At the HSE06 hybrid DFT level, a sheet of orthorhombic GeSe (1L nanosheet) shows a calculated band-gap energy of 1.5 eV. Measurements on GeSe (Pnma) find a band gap of 1.26 eV (nanostructure, 4 layers, diffuse reflectance).
At the GGA-PBE level, Ga3AlO6 [R3] shows a calculated band-gap energy of 3.0 eV. As measured, Al0.5Ga1.5O3 (alloy, monoclinic beta, C2/m) has a band gap of 5.15 eV (film, XPS energy loss onset).
At the r2SCAN meta-GGA level, a (001) film of ScAg₂ (≈14 Å thick, Ag → Au substitution at the outermost Ag sites) shows a calculated band-gap energy of 0.0 eV.
At the r2SCAN meta-GGA level, Al5Ga3N8 [Cm] shows a calculated band-gap energy of 3.7 eV.
According to HSE06 hybrid DFT, a (10-10) slab of Pb₂SnSeTe₂ [P-3m1] (d_slab = 15.7 Å) has a calculated band-gap energy of 0.9 eV.
According to GGA-PBEsol, anatase TiO₂ [I4₁/amd] has a calculated band-gap energy of 2.1 eV. Experiment gives TiO2 (I41/amd) a band gap of 3.2 eV (anatase, bulk value).
At the HSE06@PBE level, the (110) surface of AlSb [F-43m] (4.4 Å film) shows a calculated band-gap energy of 2.1 eV. In the lab, bulk AlSb (zincblende, F-43m) shows a band gap of 1.6 eV (0 K).
At the GGA-PBE level, Be2BiI [P3m1] (remark: doubtful: the cells may differ in a second way, such as a distortion that only some of them made, so their differences needn't come from the stated change) shows a calculated band-gap energy of 0.0 eV.